Calculated properties

Calculations on BaPd2P2 (I4/mmm) (started as I4/mmm) with PBEsol yield a lowest optical phonon at the zone centre (negative if imaginary) of 62.23 cm⁻¹. With PBE, we obtain for AuAg3 (R-3m) (remark: doubtful: it includes the strain energy of another functional's geometry) a formation energy of 0.00 eV/atom. Calculations on Mn2Rh3Au3 (P-4m2) with MACE-MPA-0 (machine-learned potential) yield a bulk modulus of 161 GPa. With PBE, we obtain for WReSe4 (P-6m2) a density of states within about 0.2 eV of the Fermi level of 0.548 states/eV per atom, a spin polarisation near the Fermi level of 20.78 % and a largest spin moment on one atom of 0.438 μB. When unstrained NiCl2 (R-3m) is measured, the ordered moment is 2.11 μB (for Ni). Calculations on CdCl2-type NiCl2 (-3% biaxial strain in the (0001) plane) with r2SCAN+rVV10 yield a hole mass (harmonic mean over directions) of 1.081 m_e, a largest spin moment on one atom of 1.547 μB, an energy relative to the unstrained cell of 16.28 meV/atom and a mean in-plane stress, positive in tension of -4.393 GPa. Calculations on VPtSe4 (P2/m) with LDA yield a density of states within about 0.2 eV of the Fermi level of 0.516 states/eV per atom, a spin polarisation near the Fermi level of 62.18 % and a largest spin moment on one atom of 1.167 μB. Calculations on GaBP2 (R3m) with r2SCAN+D3(BJ) yield a theoretical smallest direct gap of 1.437 eV. With rSCAN, we obtain for LaYScAlO6 (I-4) a theoretical smallest direct gap of 4.049 eV. Calculations on MnFeCo2Ni4 (Pmm2) with PBEsol yield a longest distance from Co to its first shell of neighbours of 2.485 Å. With MACE-MPA-0 (machine-learned potential), we obtain for KLaNb2O6 (P4/mmm) a lowest optical phonon at the zone centre (negative if imaginary) of -51.53 cm⁻¹. With MACE-MPA-0 (machine-learned potential), we obtain for IrNi3Ge4 (P21/m) a lowest optical phonon at the zone centre (negative if imaginary) of 67.36 cm⁻¹. With PBE, we obtain for YNb (Cm) (-3% uniaxial strain along [100], other dimensions held) a density of states within about 0.2 eV of the Fermi level of 1.263 states/eV per atom, an energy relative to the unstrained cell of 7.976 meV/atom and a uniaxial stress, positive in tension of -3.448 GPa.